Calculated properties

| Formula | Space group | Theory | Remark | E_f [eV atom⁻¹] | lab value |
|---|---|---|---|---|---|
| Ta2WCo | Fm-3m, no. 225 | SevenNet-0 (machine-learned potential) | - | -0.1 | - |
| RhZn2Al | I-4m2, no. 119 | HSE06 | - | -0.6 | - |
| Au5Cu4 | I4/mmm | SG4 | - | 0.0 | - |
| Li2ZnSnSTe3 | Cm, no. 8 | HSE06 | doubtful: it includes the strain energy of another functional's geometry | -0.7 | - |
| Sc2NbB6 | P6/mmm, no. 191 | PBEsol | - | -1.0 | - |
| AgHg2InSe3S | Cm, no. 8 | HSE06 | - | -0.4 | - |
| Rb2TeF4Br2 | I4/mmm | vdW-DF3-opt2 | - | -2.1 | - |
| YGaCu2Te4 | P2/m | PET-OMat-S (machine-learned potential) | - | -0.5 | - |
| Mg2Y | I4/mmm, no. 139 | r²SCAN | - | -0.1 | Mg2Y (P63/mmc): formation enthalpy = -0.1472 eV/atom (calorimetry) |
| Hf2Co4AgAu | I4/mmm, no. 139 | r²SCAN | - | -0.1 | - |
| Zn2ZrTiO6 | R3 | PBEsol | - | -2.5 | - |
| NbV2S6 | R-3, no. 148 | HSE06 | doubtful: it includes the strain energy of another functional's geometry | -1.0 | - |
| ordered Ba0.75Ca0.25Se | Pm-3m, no. 221 | r²SCAN | - | -2.3 | - |
| AgInTeSe | P1, no. 1 | PET-OMAD-S (machine-learned potential) | - | -0.2 | - |
| NbRh5 | Cmmm, no. 65 | LDA | doubtful: it includes the strain energy of another functional's geometry | -0.3 | - |
| Co3Ag2Ni3 | P3m1, no. 156 | r²SCAN | - | 0.2 | - |
| CdHgZn4S6 | P3m1 | HSE06 | - | -0.8 | - |
| CaLa2TiO6 | R3 | PBEsol | - | -3.3 | - |
| ScAgCuCd | F-43m | vdW-DF-cx | doubtful: it includes the strain energy of another functional's geometry | -0.2 | - |
| GeMoTe3 | R-3, no. 148 | rVV10 | - | 0.1 | - |
| KHF2 | R-3m, no. 166 | SCAN+rVV10 | - | -2.4 | KHF2 (tetragonal, I4/mcm): formation enthalpy = -930.9 kJ/mol (298 K) |
| ZrInSb2 | Amm2 | r²SCAN | - | -0.4 | - |
| La2CuSbS5 | Ima2, no. 46 | r²SCAN | - | -1.6 | - |
| In4Al2As3Sb3 | P3m1 | PET-MAD-S 1.6 (machine-learned potential) | - | -0.3 | - |